Calculated properties

DFT (r2SCAN) predicts that the Rh-Zn-Ga compound Rh$_{6}$Zn$_{5}$Ga (Cmmm) has a mean imaginary dielectric constant ε₂ due to interband transitions at wavelengths of 800 to 2500 nm of 13.
DFT (r2SCAN) predicts that the Sc-Rh-Ga compound Sc$_{2}$Rh$_{5}$Ga (Pbam) has a L* (CIELAB colour) of 76, an a* coordinate in CIELAB color space of -1, a color parameter b* of -5 and a C* of 5.
DFT (r2SCAN) predicts that the Mn-Fe-Rh-Ga compound MnFeRh$_{4}$Ga$_{2}$ (P4/mmm) has an electronic density of states at the Fermi level N(E$_{F}$) of 0.12 per eV per atom.
DFT (r2SCAN) gives the Sr-Ca-Ag compound Sr$_{2}$Ca$_{3}$Ag$_{4}$ (P2$_{1}$/c) a ρλ along the worst axis of 31.0 ×10⁻¹⁶ Ω m².
DFT (r2SCAN) gives BaSr2LaPt (P4/mmm) an enthalpy of formation of -0.45 eV per atom.
DFT (r2SCAN) gives the Au-In-Al compound Au$_{6}$In$_{3}$Al (P2$_{1}$/m) a ρλ along the worst axis of 18.5 ×10⁻¹⁶ Ω m².
DFT (r2SCAN) gives the Ru-Al-Sn compound Ru$_{2}$AlSn (P4/mmm) a Ru 4d orbital occupancy per atom of 7.7, a barycentre of the filled part of the Ru 4d band referenced to the Fermi energy of -2.10 eV, an Al 3p orbital occupancy per atom of 2.0, a barycentre of the filled part of the Al 3p band referenced to the Fermi energy of -3.73 eV, a Sn 5s orbital occupancy per atom of 1.1 and a barycentre of the filled part of the Sn 5s band referenced to the Fermi energy of -8.86 eV.
As measured, C6H8N10S2Zn (P-1) has a volume of 12.25 Å³/atom (295 K, diffraction). r2SCAN+rVV10 gives C$_{6}$H$_{8}$N$_{10}$S$_{2}$Zn (P$\bar{1}$) an atomic volume of 11.4 Å³ per atom.
r2SCAN+U gives the barium lanthanum copper oxide BaLa$_{2}$CuO$_{5}$ (I4cm) an enthalpy of formation of -2.91 eV per atom.
DFT (r2SCAN) predicts that La2AgBiS5 (Pnma) has a band-gap shift per unit pressure of -17.7 meV/GPa, a calculated band gap volume deformation potential of 1.16 eV, a calculated V(∂E$_{g}$^dir/∂V) of 1.32 eV and a bulk modulus (K) of 65.5 GPa.
DFT (r2SCAN) gives the yttrium aluminum sulfide Y$_{6}$AlS$_{4}$ (Cmcm) a main component V$_{zz}$ of the EFG tensor at Al of 1.08 ×10²¹ V/m², a (V$_{xx}$ − V$_{yy}$)/V$_{zz}$ at the Al site of 0.66, an Al quadrupolar coupling constant C$_{Q}$ (absolute value) of 3.84 MHz and a highest Al NQR frequency of 1.08 MHz.
DFT (r2SCAN) predicts that La12Ru3In2 (I4/mmm) has a hyperbolic bandwidth of 0.00 eV and a mean imaginary dielectric constant ε₂ due to interband transitions at wavelengths of 800 to 2500 nm of 45.